Calculated properties

crystal & space group & functional & result & expt. \\
\hline
MgCoIn & Pmmm & DFT-r2SCAN & largest spin moment within a sphere 1.41 μB & - \\
B8 Cr1 Ta3 & P6/mmm, no. 191 & DFT-r2SCAN & largest spin moment within a sphere 2.42 μB & - \\
CaCu3O4 & Pm-3n & DFT-r2SCAN & largest spin moment within a sphere 0.52 μB; best other order less best altermagnet -19 meV per magnetic atom & - \\
Cu(SCN)2 & P-1 & r²SCAN+rVV10 & largest spin moment within a sphere 0.48 μB & ordered moment = 0.3 μB (triclinic chain structure, for Cu, 1.4 K, powder neutron diffraction) \\
inverse spinel copper(II) gallate & P4$_1$22, no. 91 & r²SCAN+U & largest spin moment within a sphere 0.72 μB; best other order less best altermagnet -12 meV per magnetic atom & - \\
As2 Mn1 O8 Sr1 & C2/m, no. 12 & r²SCAN+U & largest spin moment within a sphere 2.57 μB & - \\
Co1 O6 Pt1 Sb1 & P4$_2$nm, no. 102 & r²SCAN+U & largest spin moment within a sphere 3.01 μB; best other order less best altermagnet -12 meV per magnetic atom & - \\
B8 Cr3 V3 & Pmm2, no. 25 & DFT-r2SCAN & largest spin moment within a sphere 1.22 μB & - \\
Co1 In1 Pd1 Zr1 & F$\bar{4}$3m, no. 216 & DFT-r2SCAN & largest spin moment within a sphere 1.76 μB & - \\
As1 Ba2 Co4 Ge3 & Amm2, no. 38 & DFT-r2SCAN & largest spin moment within a sphere 1.38 μB; best other order less best altermagnet -0.4 meV per magnetic atom & - \\
Cu1 O6 Ra1 Si2 & I4/mmm, no. 139 & r²SCAN+U & largest spin moment within a sphere 0.70 μB & - \\
ordered V$_3$In$_{0.25}$Al$_{0.75}$ & Pmmm, no. 47 & DFT-r2SCAN & largest spin moment within a sphere 1.32 μB & - \\
Co6Al5Si & Cmmm & DFT-r2SCAN & largest spin moment within a sphere 0.68 μB & - \\
Ba1 Cu1 La1 O6 Ru1 & I$\bar{4}$, no. 82 & r²SCAN+U & largest spin moment within a sphere 1.49 μB & - \\
Hf4 V1 Zn3 & P4/mmm, no. 123 & DFT-r2SCAN & largest spin moment within a sphere 2.21 μB & - \\
Mn1 Np3 Rb2 S8 & R3m, no. 160 & r²SCAN+rVV10 & largest spin moment within a sphere 4.39 μB & - \\